Lu2Co17 in R-3m, transition: Curie
functional: PBE force theorem, Monte Carlo
TC from force-theorem Jij: 1217 K
experimental value: Lu2Co17 (P63/mmc): Curie temperature 1210 K

YMnCo4 in P6/mmm, transition: Curie
functional: PBE force theorem, Monte Carlo
TC from force-theorem Jij: 985 K

cubic ZnMn₂Po₄ in Fd-3m, #227, transition: Curie
functional: PBE force theorem, Monte Carlo
TC from force-theorem Jij: 267 K

full-Heusler TiCo₂Si, transition: Curie
functional: PBE force theorem, Monte Carlo
TC from force-theorem Jij: 420 K
experimental value: Curie temperature 375 K (L2_1)

L21 SnZrCo₂, transition: Curie
functional: PBE force theorem, Monte Carlo
TC from force-theorem Jij: 422 K
experimental value: Curie temperature 448 K

cubic CuNi₆MnH₂ in Fm-3m, #225, transition: Curie
functional: PBE force theorem, Monte Carlo
TC from force-theorem Jij: 259 K

hexagonal FeMnAs in P-62m, #189, transition: Curie
functional: PBE force theorem, Monte Carlo
TC from force-theorem Jij: 818 K

orthorhombic FeMn₃Sb₄ in Cmce, #64, transition: Curie
functional: PBE force theorem, Monte Carlo
TC from force-theorem Jij: 348 K

hexagonal FeCoCsO₄ in P6₃, #173, transition: Curie
functional: PBE force theorem, Monte Carlo
TC from force-theorem Jij: 1906 K

TiFe4Co5 in P4/m, transition: Curie
functional: PBE force theorem, Monte Carlo
TC from force-theorem Jij: 1443 K

orthorhombic Fe₆HfSc₂ in Imma, #74, transition: Curie
functional: PBE force theorem, Monte Carlo
TC from force-theorem Jij: 966 K

monoclinic Fe₂Mn₃LiS₆ in C2, #5, transition: Curie
functional: PBE force theorem, Monte Carlo
TC from force-theorem Jij: 524 K